Task: estimate the rev-vdW-DF2 result for Se8TeO3 in C2.
Answer: theoretical density 4.843 g/cc, ⟨dNN⟩ 2.046 Å, a-axis lattice constant 9.092 Å, b 8.956 Å, lattice parameter c 6.807 Å and conventional unit cell angle β 92.89 °

Q: What does r2SCAN+rVV10 give for the (11-20) TiCoAl2 surface in R-3m (5.5 Å thick film)?
A: The net spin moment is 0.5 μB per atom.

Task: estimate the PBEsol result for the point defect Ti_W in WAl12 in Im-3 (1/4 substitution).
Answer: substitution energy E_sub 0.2 eV

Task: estimate the r2SCAN+SOC result for the point defect Si_Sb (next to 2 Sb and 4 Sn) in SnSb3 in Pmm2 (1/24 substitution) (remark: doubtful: the cells may differ in a second way, such as a distortion that only some of them made, so their differences needn't come from the stated change).
Answer: DOS within ~0.4 eV of EF 0.417 states/eV per atom

Task: estimate the r2SCAN result for Fe substituting for In in La3InO6 in Cmc21 (1 in 4).
Answer: calculated largest Eg near the Fermi energy 2.677 eV and calculated HOMO-LUMO gap 2.677 eV

Task: estimate the r2SCANh result for scheelite-type YVO4 in I41/a.
Answer: average volume per atom 12 Å³/atom
Experiment gives YVO4 (I41/amd) a volume of 13.28 Å³/atom (diffraction).

Task: estimate the PBEsol result for Co3BSn in Pm-3m.
Answer: DOS within ~0.4 eV of EF 0.796 states/eV per atom

Q: What does r2SCAN+rVV10 give for a neutral Mn-on-Co antisite in TiMnCoSn in F-43m (32-atom cell) (remark: doubtful: the moment doesn't fit the electron count, so bands are partly filled on this k-mesh)?
A: The calculated HOMO-LUMO gap is 0.000 eV.